We ran r2SCAN on cubic SrSc2O4 (strontium scandate) in #227 and found that its theoretical band-gap energy is 4.07 eV.
When monoclinic Al7LiN6O2 in #10 is calculated with HSE06, the theoretical band-gap energy is 5.29 eV.
When orthorhombic CsReO4 (caesium perrhenate) in #60 is calculated with HSE06, the theoretical band-gap energy is 5.88 eV.
When TeSO5 in P-1 is calculated with HSE06, the theoretical band-gap energy is 4.95 eV.
When triclinic AsBr3ClS4Sb3 in #1 is calculated with r2SCAN, the theoretical band-gap energy is 2.19 eV.
We ran HSE06 on orthorhombic InLiMg2Te4 in #31 and found that its theoretical band-gap energy is 2.62 eV.
When rhombohedral H2K7La5O10 in #166 is calculated with HSE06, the theoretical band-gap energy is 4.66 eV.
We ran HSE06 on orthorhombic GdHfKO4 in #63 and found that its theoretical band-gap energy is 5.33 eV.
When monoclinic K2MoO7S in #9 is calculated with r2SCAN, the theoretical band-gap energy is 4.13 eV.
When monoclinic Al5BiSi2Te4 in #12 is calculated with HSE06, the theoretical band-gap energy is 0.98 eV.
When trigonal Li6S2Te in #162 is calculated with HSE06, the theoretical band-gap energy is 3.34 eV.
We ran r2SCAN on BiZn23GaCr7N32 in Cm and found that its theoretical band-gap energy is 1.32 eV.
When Cd7Zn2(OH)Se2S6Cl in P21/m is calculated with HSE06+D3, the theoretical band-gap energy is 2.24 eV.
When orthorhombic CsO6TeV in #46 is calculated with r2SCAN, the theoretical band-gap energy is 2.27 eV.
When orthorhombic As2OsSe in #58 is calculated with r2SCAN, the theoretical band-gap energy is 0.41 eV.
When Hf24(CN)CN29 in P1 is calculated with r2SCANh, the theoretical band-gap energy is 1.73 eV.
We ran HSE06 on tetragonal ordered Mg0.25Cd0.25Zn0.5S in #115 and found that its theoretical band-gap energy is 3.07 eV.
Measurements on TaO2F (perovskite-type with empty A site, Pm-3m) find a band gap of 4.1 eV (powder, diffuse reflectance). When tetragonal TaO2F (tantalum dioxide fluoride) in #127 is calculated with HSE06, the theoretical band-gap energy is 4.50 eV.
When Sc2In2S in R-3m is calculated with HSE06, the theoretical band-gap energy is 0.00 eV.
When monoclinic NdO12Sm2Ta3 in #15 is calculated with HSE06 (remark: 4f levels left out), the theoretical band-gap energy is 5.66 eV.
We ran DD-r2SCANH with spin-orbit coupling on orthorhombic IO7Ta3 in #63 and found that its theoretical band-gap energy is 2.12 eV.
When orthorhombic C26Sc6Ti20W in #44 is calculated with r2SCAN, the theoretical band-gap energy is 0.00 eV.
We ran r2SCAN on orthorhombic FeB2 (iron diboride) in #59 and found that its theoretical band-gap energy is 0.00 eV.
When Si3N4 (amorphous) is measured, the band gap is 5.0 eV (stoichiometric). We ran HSE06 on monoclinic Si3N4 (trisilicon tetranitride) in #10 and found that its theoretical band-gap energy is 5.03 eV.